{"formula": "BaTiSe3", "sg": "Cmc21", "xc": "r2SCAN+rVV10", "ΔE_f [eV/atom]": -1.8}
{"formula": "BaPtTe", "sg": "P213", "xc": "r²SCAN", "total magnetic moment per atom [μB/atom]": 0.0}
{"formula": "Gd2Mg15", "sg": "R-3m", "xc": "GGA-PBE", "ΔE_f [eV/atom]": 0.0}
{"formula": "SrAlTaO5", "sg": "Cmme", "xc": "HSE", "total magnetic moment per atom [μB/atom]": 0.0}
{"formula": "Sc2OsRh", "sg": "Fm-3m", "xc": "r²SCAN", "cell volume per atom [Å3/atom]": 16}
{"formula": "TlPbI3", "sg": "Cmcm", "xc": "an optimally tuned hybrid (PBE-based, with a spin-orbit correction)", "theoretical energy difference ΔE_g between the smallest direct and fundamental band gaps using the optimally tuned (OT) hybrid [eV]": 0.00}
{"formula": "PdTeSe", "sg": "P3m1", "xc": "r²SCAN", "total magnetic moment per atom [μB/atom]": 0.0}
{"formula": "ZnFe2TcO6", "sg": "R3", "xc": "r²SCAN", "calculated density [g/cm^3]": 5.94}
{"formula": "Cs3IO5", "sg": "Cmcm", "xc": "HSE", "theoretical minimum direct band gap [eV]": 3.98}
{"formula": "Na3ScB2O6", "sg": "P-1", "xc": "a learned potential, on a structure that the potential relaxed and DFT didn't", "volume after relaxation with a machine-learning interatomic potential instead of DFT [Å3/atom]": 10.98, "MLFF formation energy E_form of the MLFF-optimised structure without DFT re-optimisation [eV/atom]": -2.769, "machine-learned force field energy above the hull of competing phases (MLFF-optimised geometry, not optimised by DFT) [meV/atom]": 6, "experiment": "Na3ScB2O6 (P21/c): volume = 11.13 Å³/atom (153 K, diffraction)"}
{"formula": "Ge2Si7Cl", "sg": "R-3m", "xc": "r2SCAN+rVV10", "calculated density [g/cm^3]": 2.91, "energy relative to competing phases [meV/atom]": 27}
{"formula": "Bi2O2S", "sg": "Pnnm", "xc": "optB86b-vdW", "ΔE_f [eV/atom]": -1.1}
{"formula": "Ca3Ni7Si2", "sg": "R-3m", "xc": "r²SCAN", "calculated density [g/cm^3]": 5.57, "energy relative to competing phases [meV/atom]": 21, "cohesive energy per atom [eV/atom]": 4.39, "electronic DOS g(E_F) [per eV per atom]": 0.46}
{"formula": "SrHg2F6", "sg": "P-6", "xc": "HSE", "theoretical minimum direct band gap [eV]": 4.06}
{"formula": "Hf3SiC2", "sg": "P63/mmc", "xc": "r²SCAN", "ΔE_f [eV/atom]": -1.0}
{"formula": "LaYBi", "sg": "I4/mmm", "xc": "r²SCAN", "cell volume per atom [Å3/atom]": 33}
{"formula": "NaNbSe2", "sg": "P63/mmc", "xc": "r2SCAN+rVV10, at 300 K with vibrations", "vibrationally corrected r²SCAN volume at 300 K [Å3/atom]": 20.40, "experiment": "volume = 20.10 Å³/atom (diffraction)"}
{"formula": "NbBS", "sg": "R3m", "xc": "r2SCAN+rVV10", "monolayer ionization potential [eV]": 5.38, "vacuum level difference across the freestanding monolayer [eV]": 0.00, "theoretical E_g(monolayer) − E_g(bulk) [eV]": 0.00, "total magnetic moment per area of an isolated single layer [μB per nm²]": 0, "E_exf [meV Å⁻²]": 25.4}
{"formula": "Cs3CuO3", "sg": "C2/m", "xc": "r²SCAN", "calculated density [g/cm^3]": 4.87, "energy relative to competing phases [meV/atom]": 40, "cohesive energy per atom [eV/atom]": 3.19}
{"formula": "Ba2NiH6", "sg": "Cmce", "xc": "r²SCAN", "ΔE_f [eV/atom]": -0.5}
{"formula": "CsNbCl6", "sg": "F-43m", "xc": "r²SCAN", "cell volume per atom [Å3/atom]": 35}
{"formula": "LaRu2Al2", "sg": "I4/mmm", "xc": "r²SCAN", "total magnetic moment per atom [μB/atom]": 0.0}
{"formula": "Ta3Cl7", "sg": "Cmce", "xc": "r²SCAN", "ΔE_f [eV/atom]": -1.5}
{"formula": "Sr2BiVO6", "sg": "Cmc21", "xc": "r²SCAN", "calculated density [g/cm^3]": 5.33, "cohesive energy per atom [eV/atom]": 5.44}